Simulation summary

| Formula | Space group | Functional | Remark | Result | expt. |
|---|---|---|---|---|---|
| Ca4Au4AsP3 | No. 44 | r2SCAN | - | softest optical mode frequency at q = 0 (negative if unstable) 49.67 1/cm | - |
| ordered SrS0.8Te0.2 | No. 87 | PBEsol | - | ΔEf -2.08 eV atom⁻¹ | - |
| Pt-In compound PtIn6 | No. 123 | PBEsol | doubtful | DOS near EF (about ±0.2 eV) 0.479 states/eV per atom | - |
| KSrRhF6 (potassium strontium rhodium fluoride) | No. 149 | r2SCAN | without LO-TO splitting | top zone-centre optical mode 528 1/cm | - |
| Ca-Ru-Zn compound CaRuZn2 | No. 123 | HSE06 | - | softest optical mode frequency at q = 0 (negative if unstable) 135.0 1/cm | - |
| BaTe (barium telluride) | No. 221 | PBE0 | - | V/N 37.6 Å^3/atom | BaTe (Fm-3m): volume = 42.62 Å³/atom (diffraction) |
| Cs2NaTaSe4 (cesium sodium tantalum selenide) | No. 121 | PBEsol | - | electron band mass 0.75 mₑ | - |
| Ag2ZnPbS4 (silver zinc lead sulfide) | No. 82 | HSE06 | - | V/N 24.0 Å^3/atom | - |